First-principles data

When ZrVS4 [No. 7] (without spin polarization) is calculated with DFT-PBEsol, the energy difference E − EFM (reference initialized as FM) is 163.2 meV per V atom.
We ran DFT-PBEsol on NiFe [No. 187] (-2.4% axial strain in the [1-100] direction) and found that its net spin moment is 1.54 μB per atom. In the lab, unstrained NiFe (alloy, Fm-3m) shows a saturation moment per atom of 1.64 μB (magnetic induction).
We ran MACE-MPA-0 (machine-learned potential) on TiVO4 [Cmmm] (+1.6% biaxial strain in the (100) plane) and found that its average volume per atom is 10.8 Å³/atom.
When Ga3Al2N2Sb3 [No. 44] is calculated with PET-MAD-S 1.6 (machine-learned potential), the compression modulus is 75 GPa.
When RbAgI2 [No. 164] (keeping the RbAgBr2 lattice) is calculated with DFT-PBE, the me* is 0.23 m0.
When ordered Cd0.5Zn0.5Se [No. 156] is calculated with PET-MAD-S 1.6 (machine-learned potential), the average volume per atom is 25.7 Å³/atom.
When ordered Mo0.5W0.5Se2 [No. 187] is calculated with HSE06@PBE, the theoretical bandgap energy is 1.32 eV. Experimentally, Mo0.5W0.5Se2 (monolayer, P63/mmc) has an optical gap of 1.57 eV (monolayer, 300 K, photoluminescence).
When SrAgAs [No. 194] is calculated with PBE+D3(BJ), the average volume per atom is 24.2 Å³/atom. Experiment gives it a volume of 24.55 Å³/atom (diffraction).